RbScHf2O6 [P3m1] / r2SCAN+rVV10 / volume per atom: 12.7 Å^3/atom
Co2Ag3F7 [C2] / r2SCAN+U / volume per atom: 13.4 Å^3/atom
RuTiSrKO6 [F-43m] / DFT-r2SCAN / volume per atom: 11.9 Å^3/atom
MgNa5SiAs [Pmma] / DFT-PBE / volume per atom: 24.9 Å^3/atom
Al2Th [P6/mmm] / DFT-r2SCAN / volume per atom: 23.4 Å^3/atom; vs experimental value: volume = 23.13 Å³/atom (diffraction)
Zn2N2H14B2 [P1] / DFT-PBE / volume per atom: 10.7 Å^3/atom
Ta3SeI7 [P3m1] / r2SCAN+D3 / volume per atom: 31.0 Å^3/atom
TlHgSi5As3 [R3m] / r2SCAN+rVV10 / volume per atom: 25.0 Å^3/atom
Cu3Ba2O4Cl2 [I4/mmm] / r2SCAN+rVV10 / volume per atom: 18.9 Å^3/atom; vs experimental value: volume = 19.10 Å³/atom (diffraction)
CrAlAu2O4 [R-3m] / r2SCAN+U / volume per atom: 11.6 Å^3/atom
ordered W0.5Mo0.5C [Pmm2] / DFT-r2SCAN / volume per atom: 10.4 Å^3/atom
Re4Nb3TiC2 [P4mm], NSP calculation / DFT-r2SCAN / volume per atom: 13.8 Å^3/atom
Ni2AgF6 [P21/c] / r2SCAN+rVV10 / volume per atom: 11.9 Å^3/atom
BiLa4O4Br [C2/m] / DFT-r2SCAN / volume per atom: 22.6 Å^3/atom
Ti3Cr3O8 [R-3m] / DFT-r2SCAN / volume per atom: 11.0 Å^3/atom
mercuric fluoride [P-6m2] / DFT-r2SCAN / volume per atom: 15.7 Å^3/atom; vs experimental value: HgF2 (Fm-3m): volume = 14.17 Å³/atom (diffraction)
B2SeS2 [Cm] / r2SCAN+rVV10 / volume per atom: 25.0 Å^3/atom
Sc2NiSi [P21/m] / DFT-PBE / volume per atom: 17.6 Å^3/atom
LiClO4 [P-1] / r2SCAN+rVV10 / volume per atom: 12.0 Å^3/atom; vs experimental value: LiClO4 (Pnma): volume = 11.91 Å³/atom (173 K, diffraction)
SbBO4 [I-4] / DFT-r2SCAN / volume per atom: 13.2 Å^3/atom
ZnCs2Cl2F2 [Pnma] / r2SCAN+rVV10 / volume per atom: 26.9 Å^3/atom
MoNiNaF6 [P42nm] / r2SCAN+U / volume per atom: 12.8 Å^3/atom
CsCl-type PdY / DFT-r2SCAN / volume per atom: 21.4 Å^3/atom
HgCoZr6Se [P-6] / DFT-r2SCAN / volume per atom: 20.2 Å^3/atom
PbBa2 [Pnma] / DFT-PBE / volume per atom: 45.9 Å^3/atom
zirconium monohydride [P-43n], NSP calculation / DFT-r2SCAN / volume per atom: 12.4 Å^3/atom; vs experimental value: ZrH (P42/mmc): volume = 13.01 Å³/atom (diffraction)
cesium ozonide [P21/m] / DFT-r2SCAN / volume per atom: 20.3 Å^3/atom
CsCl-type BeCo, NSP calculation / DFT-PBE / volume per atom: 8.7 Å^3/atom; vs experimental value: BeCo (Pm-3m): volume = 8.85 Å³/atom (diffraction)
CoAgF6 [P-1] / r2SCAN+U / volume per atom: 12.8 Å^3/atom
MgSn4S8 [F-43m] / DFT-r2SCAN / volume per atom: 23.6 Å^3/atom
LuBrF2 [Cmcm] / HSE06+D3 / volume per atom: 17.6 Å^3/atom
MnAsO4·H2O [C2/c] / DFT-r2SCAN / volume per atom: 10.7 Å^3/atom; vs experimental value: volume = 9.94 Å³/atom (4 K, diffraction)